First-principles data

With rigid-ion Morse (force field), we obtain for MgCoO2 (Pmmm) (-2% biaxial strain in the (100) plane) an elastic strain energy of 8.212 meV per atom and a mean in-plane stress σ∥ (positive = tensile) of -7.070 GPa.
With PBE+D3(BJ), we obtain for wurtzite GaAs a frequency of the lowest Γ-point optical mode (negative values denote imaginary frequencies) of 52.19 cm^-1.
Calculations on YAlO3 (R3m) with rSCAN yield an orientationally averaged effective hole mass (harmonic average) of 3.506 m₀.
With PBE+U, we obtain for Cr4B6O15 (P1) a magnetic moment per atom of 0.00 μB/atom.
Calculations on ordered Mg0.2Zn0.8S0.8Se0.2 (R3m) (+2.4% biaxial strain in the (0001) plane, other dimensions held) with PBEsol yield an average nearest-neighbor distance of 2.373 Å, a shortest S–neighbor distance in the first coordination shell of 2.336 Å and a d_max from S to its first coordination shell of 2.479 Å.
With PBE, we obtain for C (R-3) a computed smallest valence-to-conduction band gap at the same k-point of 4.712 eV. In the lab, C (Fd-3m) shows a smallest direct gap of 7.3 eV (ultraviolet reflectance with Kramers-Kronig analysis).
With PET-OMat-S (machine-learned potential), we obtain for TiTa6 (R-3) a Hill shear modulus of 32.56 GPa, a Hill-averaged Young's modulus of 91.99 GPa, an elastic tensor component C11 of 221.9 GPa, an elastic tensor component C12 of 152.3 GPa, an elastic tensor component C13 of 150.4 GPa and an elastic tensor component C33 of 232.7 GPa.
Calculations on a nanosheet of MnBi2S4 with PBEsol yield a maximum atom-resolved spin moment of 4.255 μ_B.